{"compound": "ZrTi₂GeO₈", "space_group": "No. 8", "system": "sheared by +4.5% between the [100] and [010] axes", "method": "DFT (PBE)", "remark": "doubtful", "hole effective mass m_h* harmonically averaged over directions [m₀]": 2.627}
{"compound": "FeS", "space_group": "No. 129", "method": "DFT (LDA)", "remark": "without LO-TO splitting", "highest phonon wavenumber at q = 0 (without LO–TO splitting) [cm^-1]": 433}
{"compound": "ordered InP₀.₅As₀.₅", "space_group": "No. 115", "system": "at p = 1 GPa", "method": "DFT (LDA)", "minimum optical phonon frequency ω_min at the Γ point (imaginary modes negative) [cm^-1]": 54.85}
{"compound": "AuGaSeTe", "space_group": "No. 156", "system": "at p = 2 GPa", "method": "rVV10", "mean density of states in a window of roughly ±0.2 eV centred on E_F [states/eV per atom]": 0.240, "⟨v_F⟩ [10⁵ m/s]": 2.930}
{"compound": "RuSi", "space_group": "No. 194", "system": "initially wurtzite", "method": "DFT (PBEsol)", "crystallographic density D_x [g cm⁻³]": 6.433, "avg. NN distance r_NN [Å]": 2.328, "unit cell dimension a [Å]": 4.032, "lattice parameter c [Å]": 4.737, "min. NN distance for Ru [Å]": 2.328, "expt.": "RuSi (FeSi type, P213): density = 8.25 g/cm³"}
{"compound": "ordered Ba₀.₅Sr₀.₅ZrS₃", "space_group": "No. 187", "method": "DFT (PBEsol)", "V/N [Å³ per atom]": 23.9}
{"compound": "Au₂AgSn", "space_group": "No. 38", "method": "r2SCAN+D3(BJ)", "formation enthalpy [eV per atom]": -0.04}
{"compound": "alpha-Sn", "method": "DFT (PBEsol)", "V/N [Å³ per atom]": 34.9, "expt.": "volume = 34.19 Å³/atom (diffraction)"}